Computed values

Within hybrid DFT (HSE06), 2H-BaNiO3 [P63/mmc] (-3% uniaxial strain along [0001]) is found to have an a-axis length of 5.672 Å, a lattice constant c of 4.631 Å, a density of 6.281 g/cm³, a mean nearest-neighbor separation of 2.043 Å, a shortest Ni–X distance (X in the first shell) of 1.843 Å and a longest Ni–neighbour distance in the first coordination sphere of 1.843 Å. In experiments on unstrained BaNiO3 (2H-BaNiO3 type, P63/mmc), a = 5.629, c = 4.811 Å.

Within DFT (r2SCAN), VRuCoSi3 [R3m] (+2% biaxial strain in the (0001) plane) is found to have an a-axis length of 3.903 Å.

Within DFT-PBEsol, Ga5Al2SbAs6 [R3m] is found to have an a-axis length of 4.053 Å, a lattice constant c of 69.48 Å, a density of 4.908 g/cm³, a mean nearest-neighbor separation of 2.464 Å, a shortest Sb–X distance (X in the first shell) of 2.555 Å and a longest Sb–neighbour distance in the first coordination sphere of 2.635 Å.

SiSn [Imm2] (-4.5% uniaxial strain along [001]) was studied in DFT (r2SCAN), where its a-axis length equals 4.283 Å, its unit-cell parameter b equals 7.474 Å, its lattice constant c equals 6.993 Å, its density equals 4.356 g/cm³, its mean nearest-neighbor separation equals 2.474 Å and its shortest Si–X distance (X in the first shell) equals 2.363 Å.

Within r2SCAN+rVV10, PdTeSe [P21/c] (-0.8% uniaxial strain along [010]) is found to have an a-axis length of 6.882 Å, a unit-cell parameter b of 6.207 Å, a lattice constant c of 6.389 Å, a density of 7.621 g/cm³, a mean nearest-neighbor separation of 2.542 Å and a shortest Se–X distance (X in the first shell) of 2.383 Å.

Within DFT (r2SCAN), MgCdZnO3 [P3m1] (-0.75% uniaxial strain along [1-100]) is found to have an a-axis length of 3.302 Å, a lattice constant c of 8.359 Å, a density of 5.231 g/cm³, a mean nearest-neighbor separation of 1.996 Å, a shortest O–X distance (X in the first shell) of 1.940 Å and a longest O–neighbour distance in the first coordination sphere of 2.202 Å.

Al2NP [P3m1] (-1% biaxial strain in the (0001) plane) was studied in DFT (r2SCAN), where its a-axis length equals 3.446 Å, its lattice constant c equals 11.47 Å, its density equals 2.784 g/cm³, its mean nearest-neighbor separation equals 2.035 Å, its shortest Al–X distance (X in the first shell) equals 1.870 Å and its longest Al–neighbour distance in the first coordination sphere equals 2.351 Å.

Within DFT (r2SCAN), PbCdO2 [Pnma] (at 8 GPa) (remark: doubtful: two programs disagree under PBEsol) is found to have an a-axis length of 5.740 Å.

Within DFT (r2SCAN), MgSnP2O8 [C2/m] (-1% biaxial strain in the (100) plane) is found to have an a-axis length of 7.967 Å, a unit-cell parameter b of 5.213 Å, a lattice constant c of 6.492 Å, a density of 4.102 g/cm³, a mean nearest-neighbor separation of 1.605 Å and a shortest Mg–X distance (X in the first shell) of 1.967 Å.

Within DFT (r2SCAN), stannite-type Cu2HgSiTe4 is found to have an a-axis length of 6.152 Å, a lattice constant c of 11.84 Å, a density of 6.417 g/cm³ and a mean nearest-neighbor separation of 2.596 Å. When it is measured, a = 6.092, c = 11.831 Å (stannite, 300 K) and the density is 6.551 g/cm³ (stannite, 300 K, X-ray).

V4GaSnC2 [P-6m2] was studied in DFT (r2SCAN), where its a-axis length equals 3.004 Å, its lattice constant c equals 12.84 Å, its density equals 6.888 g/cm³ and its mean nearest-neighbor separation equals 2.215 Å.

Within hybrid DFT (HSE06), AgTlI2 [I4/mcm] (at 3 GPa) is found to have an a-axis length of 8.115 Å, a lattice constant c of 7.543 Å, a density of 7.570 g/cm³, a mean nearest-neighbor separation of 3.011 Å, a shortest Tl–X distance (X in the first shell) of 3.512 Å and a longest Tl–neighbour distance in the first coordination sphere of 4.057 Å. When AgTlI2 (I4/mcm) at ambient pressure is measured, a = 8.35, c = 7.66 Å (300 K, X-ray diffraction).